PET-OMAD-S (machine-learned potential) predicts that TiIr3 (R-3m, no. 166) has a volume per atom of 14.1 Å³/atom. Experimentally, TiIr3 (Pm-3m) has a volume of 14.36 Å³/atom (diffraction).